First-principles data

Compound  Symmetry  System  Method  Remark  Result  experiment
In3Cu5O4  C2  -  vdW-DF-cx  doubtful: it includes the strain energy of another functional's geometry  ΔE$_f$ -0.45 eV/atom  -
ordered In$_{0.75}$Al$_{0.25}$N  C2/m  -  WC  -  computed lowest direct band-gap energy E$_{dir}$ 1.196 eV  -
NbTaC  P3m1  -  MACE-MPA-0 (machine-learned potential)  without LO-TO splitting  highest-frequency Γ mode without LO–TO splitting 560 1/cm  -
Al$_3$PAs$_2$  Imm2  -2% [010] uniaxial strain  PET-OMAD-S (machine-learned potential)  -  E$_{strain}$ 2.837 meV per atom; longitudinal stress in uniaxial tension (+) or compression (−) -2.080 GPa  -
Al$_2$V$_3$N  P4$_1$32  -  r2SCAN meta-GGA  -  mean atomic volume 11.9 Å^3/atom  -
NiCoGeSi  P2$_1$  biaxial ε$_∥$ = -1%, (100) plane  PW91  -  Fermi-level density of states 0.480 states/eV per atom  -
CaSO4  F-43m  +1% uniaxial strain along [111]  RPBE  -  mean atomic volume 26.6 Å^3/atom  unstrained CaSO4 (Cmcm): volume = 12.73 Å³/atom (diffraction)
ordered Sn$_{0.5}$Si$_{0.5}$C  P$\bar{4}$m2  -  r2SCAN meta-GGA  -  computed lowest direct band-gap energy E$_{dir}$ 2.306 eV  -
Co$_3$RuSi$_4$  R3  -  DFT (PBE)  -  density of electronic states g(E) within roughly 0.2 eV on either side of the Fermi level 0.561 states/eV per atom; electron spin polarization in an energy window around E$_F$ -49.06 %; highest spin moment of any atom 0.292 Bohr magnetons  -
Al2AsSb  R3m  -  optB88-vdW  -  directional harmonic mean hole mass ⟨1/m$_h$*⟩⁻¹ 0.192 m0; G$_{VRH}$ 34.75 GPa; aggregate Young's modulus Y (VRH) 86.26 GPa; C11 106.7 GPa; C12 31.79 GPa  -
NiCoSi$_4$  C2/m  biaxial ε$_∥$ = +1.5%, (001) plane  DFT (PBEsol)  -  mean atomic volume 12.8 Å^3/atom  -
ordered WS$_{0.5}$Se$_{1.5}$  -  2D slab, in-plane uniaxial ε = +3%, ⊥ shortest lattice translation, other dimensions kept constant  HSE06@PBE  doubtful  electron affinity (EA) 3.44 eV  -
NiAs-type TiTe  P63/mmc  -  r2SCAN meta-GGA  doubtful: it includes the strain energy of another functional's geometry  ΔE$_f$ -0.69 eV/atom  -
matlockite-type YOCl  -  applied [001]–[100] shear of +1.12%  r2SCAN meta-GGA  without LO-TO splitting  highest-frequency Γ mode without LO–TO splitting 524 1/cm  -
Zr$_2$GaTlO$_6$  Amm2  -  DFT (PBEsol)  -  mean atomic volume 14.3 Å^3/atom  -
ordered Ge$_{0.125}$Si$_{0.875}$C  R3m  -3% [0001] uniaxial strain  PET-OMat-S+D3(BJ) (machine-learned potential)  -  mean atomic volume 10.2 Å^3/atom  -